At the DFT-r2SCAN level, Sr2ZrPbO6 in Amm2 shows a ΔEf of -2.7 eV per atom.
At the DFT-PBE level, Hf4FeP in P4/mcc shows a ΔEf of -0.6 eV per atom.
In the lab, LiH2N (I-4) shows a formation enthalpy of -179.5 kJ/mol (powder, 298.15 K, National Bureau of Standards selected thermochemical value). At the vdW-DF-C09 level, LiH2N in P4_2/ncm shows a ΔEf of -0.7 eV per atom.
At the PET-OMat-S (machine-learned potential) level, AgGa4 in Ccce shows a ΔEf of 0.0 eV per atom.
At the DFT-PBE level, a sheet of Re2Se3S shows a ΔEf of -0.2 eV per atom.
According to DFT-r2SCAN, GeSn7 in P-43m has a ΔEf of 0.0 eV per atom.
According to MACE-MPA-0 (machine-learned potential), Zr2TiSiO8 in Cmm2 has a ΔEf of -3.1 eV per atom.
As measured, Al3Ni2 (P-3m1) has a formation enthalpy of -282.4 kJ/mol, or -0.5854 eV/atom (hexagonal, 298 K). At the DFT-PBEsol level, δ-Al3Ni2 in P-3m1 (remark: doubtful: it includes the strain energy of another functional's geometry) shows a ΔEf of -0.6 eV per atom.
At the BLYP level, CuZn5O6 in Cm (remark: doubtful) shows a ΔEf of -1.4 eV per atom.
At the SevenNet-l3i5 (machine-learned potential) level, HfPdNi2Ge2 in P4mm shows a ΔEf of -0.6 eV per atom.
According to DFT-PBE, CdInAlO4 in R3m has a ΔEf of -1.9 eV per atom.
According to rev-vdW-DF2, Sn6S5Se in Amm2 has a ΔEf of -0.6 eV per atom.